formula  symmetry  case  method  volume [A^3/atom]  lab value
rhombohedral perovskite AlLaO3  -  +1.6% biaxial strain parallel to (0001)  optB88-vdW  11  unstrained AlLaO3 (R-3c): volume = 11.05 Å³/atom (diffraction)
Sn2CdS3  P-3m1  -  PBE  24  -